Calculated properties

Q: What does DFT-HSE06 give for NaBiTe₂ (I4₁/amd)?
A: The calculated band gap is 0.8 eV.

Q: What does HSE03 give for SnPt₂S₃Se₃ (P3m1)?
A: The calculated band gap is 0.6 eV.

Q: What does PBE0 give for SrMgFeH₆ (F-43m) (lattice parameters set to BaMgFeH₆ values)?
A: The calculated band gap is 4.2 eV.

Q: What does RPBE give for KLaTi2O6 (Amm2)?
A: The calculated band gap is 2.3 eV.

Task: estimate the PBE0@PBE result for 3R-GaSe (+1% biaxial strain parallel to (0001)) (remark: doubtful: the step to a band edge, which was taken from another method's bands, may not hold here).
Answer: calculated band gap 1.6 eV
In the lab, unstrained GaSe (R3m) shows a band gap of 2.1 eV (Photoluminescence).

Q: What does HSE06@PBE give for HfSiC2 (P3m1) (P3m1 order with 25% unlike pairs)?
A: The calculated band gap is 1.9 eV.

Task: estimate the DFT-HSE06 result for LaLuAl₂O₆ (R32).
Answer: calculated band gap 6.8 eV

Task: estimate the DFT (LDA) result for Ga₆P₅As (Pmm2) (+1.6% biaxial strain parallel to (100)).
Answer: calculated band gap 0.8 eV

Task: estimate the HSE06@PBE result for Na2PtC2 (P-3m1).
Answer: calculated band gap 1.0 eV

Q: What does DFT-PBEsol give for Ru2PtNi (P4/mmm) (+2.4% uniaxial strain along [100], other dimensions held)?
A: The calculated band gap is 0.0 eV.

Q: What does HSE06@PBE give for gamma-H₂CdO₂ (+2% axial strain along [100] at fixed cross-section)?
A: The calculated band gap is 3.2 eV.
Experiment gives H2CdO2 (P-3m1) a band gap of 4.45 eV (nanostructure, 40 nm, optical absorption).

Task: estimate the vdW-DF-cx result for SrLaGaO4 (I4mm) (-0.75% biaxial strain in the (110) plane).
Answer: calculated band gap 3.4 eV

Task: estimate the DFT (LDA) result for FeB-type TiB (+1% biaxial strain parallel to (001)).
Answer: calculated band gap 0.0 eV
As measured, unstrained TiB (Pnma) has a band gap of 0 eV (a metal, no gap).

Task: estimate the DFT-HSE06 result for AuBr (P42/ncm) (+2.4% biaxial strain in the (001) plane, other dimensions held).
Answer: calculated band gap 2.3 eV

Q: What does DFT-PBEsol give for Ga₃NPAs (Cm) (+0.5% biaxial strain parallel to (001))?
A: The calculated band gap is 0.0 eV.

Q: What does DFT-PBEsol give for Hf₃Zr₂O₁₀ (R-3m) (P = 4 GPa)?
A: The calculated band gap is 3.5 eV.

Task: estimate the HSE06@PBE result for Na₂MoO₄ (Fd-3m) (-0.5% [001] uniaxial strain).
Answer: calculated band gap 6.3 eV
Measurements on unstrained Na2MoO4 (Fd-3m) find an optical gap of 4.57 eV (absorption edge from [F(R)hv]^2 plot, UV-Vis diffuse reflectance).

Task: estimate the DFT-HSE06 result for PdS (P4₂/mmc).
Answer: calculated band gap 1.1 eV
As measured, PdS (P42/m) has a band gap of 1.6 eV (approximate, n-type).

Task: estimate the r2SCAN+SOC result for TiTa2Nb2N5 (C2/m) (+3% biaxial strain in the (010) plane).
Answer: calculated band gap 0.0 eV

Task: estimate the DFT-r2SCAN result for a sheet of MoO3 (-2% biaxial strain in its plane) (remark: doubtful).
Answer: calculated band gap 1.9 eV

Q: What does PBE+D3 give for CdZn3S2Te2 (Cmm2)?
A: The calculated band gap is 0.8 eV.

Task: estimate the TPSS result for C15 Laves phase BaPd₂ (Fd-3m) (+1.6% biaxial strain parallel to (001)).
Answer: calculated band gap 0.0 eV

Q: What does DFT-PBEsol give for Sn₃P₄ (I-43d) (P = 20 GPa)?
A: The calculated band gap is 0.0 eV.

Task: estimate the DFT-r2SCAN result for ZrCo₆Ge₃Si₃ (P-6m2) (P = 1.5 GPa).
Answer: calculated band gap 0.0 eV